First-principles data

We ran PBE0 on beta-FeSe (P4/nmm, #129) and found that its theoretical direct gap E<sub>g</sub>^dir is 2.37 eV.
When KNb<sub>3</sub>O<sub>8</sub> (Cmcm, #63) (at the r2SCAN geometry) is calculated with G0W0@r²SCAN, the theoretical direct gap E<sub>g</sub>^dir is 4.84 eV.
When 8H hexagonal perovskite LiBa<sub>4</sub>Ta<sub>3</sub>O<sub>12</sub> is calculated with B3LYP, the theoretical direct gap E<sub>g</sub>^dir is 5.03 eV.
We ran DD-r²SCANH with spin-orbit coupling on Ba2ZrS4 (I4/mmm) (on the r2SCAN+rVV10 structure) and found that its theoretical direct gap E<sub>g</sub>^dir is 1.84 eV.
When TiO2 (P42/mnm) is measured, the smallest direct gap is 3.2 eV (rutile). We ran r²SCAN0 on rutile (TiO<sub>2</sub>) and found that its theoretical direct gap E<sub>g</sub>^dir is 4.50 eV.
We ran DFT-HSE06 on Ba<sub>2</sub>InSbSe<sub>5</sub> (Cmc2<sub>1</sub>, #36) and found that its theoretical direct gap E<sub>g</sub>^dir is 2.06 eV.
When Tl2Cu2SnS4 (Ibam) (on the r2SCAN structure) is calculated with DD-RSH-CAM, the theoretical direct gap E<sub>g</sub>^dir is 1.88 eV.
In experiments on CdSiP2 (I-42d), the smallest direct gap is 2.65 eV (chalcopyrite, 293 K, thermoreflectance). We ran DFT (LDA) on chalcopyrite CdSiP<sub>2</sub> and found that its theoretical direct gap E<sub>g</sub>^dir is 1.20 eV.
When perovskite RbMnF<sub>3</sub> is calculated with r²SCANh, the theoretical direct gap E<sub>g</sub>^dir is 5.06 eV.
Experimentally, InSb2Se4Br (C2/m) has a band gap of 1.35 eV (UV-vis diffuse reflectance). When InSb<sub>2</sub>Se<sub>4</sub>Br (C2/m, #12) is calculated with HSEsol, the theoretical direct gap E<sub>g</sub>^dir is 1.65 eV.
We ran G0W0@PBE on Bi<sub>2</sub>CdS<sub>4</sub> (C2/m, #12) (structure relaxed with r2SCAN+rVV10) and found that its theoretical direct gap E<sub>g</sub>^dir is 2.03 eV.
When Cs<sub>2</sub>CrO<sub>4</sub> (Pnma, #62) is calculated with HSE06+D3, the theoretical direct gap E<sub>g</sub>^dir is 4.82 eV.
When LiYbW<sub>2</sub>O<sub>8</sub> (P2/c, #13) is calculated with HSEsol, the theoretical direct gap E<sub>g</sub>^dir is 4.59 eV.
Measurements on BeSe (F-43m) find a smallest direct gap of 5.5 eV (zincblende, direct gap at zone centre). We ran QSGW on zincblende BeSe (F-43m, #216) (at the r2SCAN geometry) and found that its theoretical direct gap E<sub>g</sub>^dir is 6.48 eV.
In experiments on CuInTe2 (I-42d), the band gap is 0.96 eV (approximate). When chalcopyrite CuInTe<sub>2</sub> is calculated with DFT-HSE06, the theoretical direct gap E<sub>g</sub>^dir is 1.04 eV.
When CaSnSiO5 (C2/c) is calculated with rVV10, the theoretical direct gap E<sub>g</sub>^dir is 3.11 eV.
When La2ZrS5 (Pnma) is calculated with revPBE, the theoretical direct gap E<sub>g</sub>^dir is 1.17 eV.
Experiment gives Li2CO3 (C2/c) an optical gap of 7.5 eV (roughly, between 7.1 and 7.6 eV by the onset's assumed shape, at 295 K, by reflection electron energy loss spectroscopy). When monoclinic Li<sub>2</sub>CO<sub>3</sub> is calculated with rVV10, the theoretical direct gap E<sub>g</sub>^dir is 5.10 eV.
We ran LAK on Ba3Ho2P4S16 (Pbcn) (on the r2SCAN structure) (remark: 4f levels left out) and found that its theoretical direct gap E<sub>g</sub>^dir is 2.97 eV.
We ran HSE06 with spin-orbit coupling on YCd<sub>4</sub>O(BO<sub>3</sub>)<sub>3</sub> (Cm, #8) (at the r2SCAN geometry) and found that its theoretical direct gap E<sub>g</sub>^dir is 3.90 eV.
In experiments on CeRu4Sb12 (Im-3), the optical gap is 0.05 eV (filled skutterudite, optical). When filled skutterudite CeRu4Sb12 is calculated with rVV10, the theoretical direct gap E<sub>g</sub>^dir is 0.20 eV.
When KAsSe<sub>2</sub> (Cc, #9) (structure relaxed with r2SCAN+rVV10) is calculated with mBJ, the theoretical direct gap E<sub>g</sub>^dir is 2.22 eV.
We ran DFT-r2SCAN on marcasite-type RuP2 (Pnnm) and found that its theoretical direct gap E<sub>g</sub>^dir is 1.12 eV.
Experimentally, La2S3 (γ, Th3P4-defect structure, I-43d) has an optical gap of 2.8 eV. When La2S3 (Pnma) is calculated with r²SCAN+rVV10, the theoretical direct gap E<sub>g</sub>^dir is 1.28 eV.